First-principles data

| compound | symmetry | system | experiment | method | result |
|---|---|---|---|---|---|
| CdGeO3 | I-4 | temperature: 800 | - | PET-MAD | mean linear thermal expansion from 300 K to 800 K in dynamics under a universal potential 3.9 10⁻⁶/K; largest less least expansion among the cell's axes, from 300 K to 800 K, in dynamics under a universal potential 8.8 10⁻⁶/K |
| KSnO2F | P4/mmm | - | - | DFT-HSE06 | calculated least direct gap 2.60 eV |
| BeCO3 | I41/acd | - | - | DFT-r2SCAN | net magnetic moment 0.00 μB/atom |
| Ac2Ni2O5 | P4/mmm | - | - | r2SCAN+U | volume 13.5 Å³/atom |
| AgCd2InSe4 | I-4 | - | - | DFT-PBEsol | volume 27.7 Å³/atom |
| Ba2IrH5 | Cc | gap: HSE06, wavelength: 589, thickness: 500 | - | r2SCAN with independent particles and HSE06's gap | electronic permittivity by independent particles 6.51 |
| ZrTiPt2Si2 | Pmn21 | - | - | DFT-r2SCAN | volume 15.6 Å³/atom |
| NiAs2 | Pbca | - | - | DFT-r2SCAN | net magnetic moment 0.00 μB/atom |
| Ba3P4O13 (barium tetraphosphate) | P1 | - | - | DFT-r2SCAN | electronic permittivity by r2SCAN 2.59 |
| half-Heusler yttrium platinum antimonide | - | - | - | DFT-r2SCAN | density 9.44 g/cm³; energy above competing phases -182 meV/atom; cohesive energy 5.47 eV/atom |
| D024 ZrPt3 | - | - | formation enthalpy = -552 kJ/mol (298 K) | DFT-PBE | formation energy -1.05 eV/atom |
| CsLa3O5 | R3m | - | - | r2SCAN+rVV10 | formation energy -3.31 eV/atom |
| CmH2 | Fm-3m | - | - | DFT-r2SCAN | formation energy -0.64 eV/atom |
| Co9NiH2 | P4/m | - | - | DFT-r2SCAN | density 8.76 g/cm³; energy above competing phases 70 meV/atom; cohesive energy 4.26 eV/atom; states at Fermi level 0.72 per eV per atom |
| Cu2MnVS4 | P-42m | - | - | DFT-r2SCAN | density 3.63 g/cm³; energy above competing phases 81 meV/atom; cohesive energy 4.23 eV/atom |
| CaFe3N4 | I-42m | - | - | DFT-r2SCAN | volume 11.8 Å³/atom |
| NaTlMg2F6 | P4/mmm | - | - | DFT-HSE06 | calculated least direct gap 5.65 eV |
| EuMg2Bi2 | P-3m1 | - | saturation moment per atom = 1.36 μB (trigonal CaAl2Si2-type, single crystal, 2 K, SQUID magnetometry) | r2SCAN+rVV10 | net magnetic moment 0.00 μB/atom |
| ThCo2B2 | I4/mmm | - | - | DFT-PBE | formation energy -0.55 eV/atom |
| LiPd2InO6 | C2/m | - | - | DFT-r2SCAN | net magnetic moment 0.00 μB/atom |
| Rb2O (dirubidium oxide) | Pnma | start: r²SCAN | - | GW (G0W0@r2SCAN) | calculated band gap 3.79 eV |
| CaGa2O(BO3)2 | Ama2 | - | - | DFT-HSE06 | volume 13.7 Å³/atom |
| TlReOCl5 | Cc | - | - | r2SCAN+rVV10 | density 5.05 g/cm³; cohesive energy 3.59 eV/atom |
| Ba2CrRuO6 | P63mc | - | - | PBE+U | formation energy -2.40 eV/atom |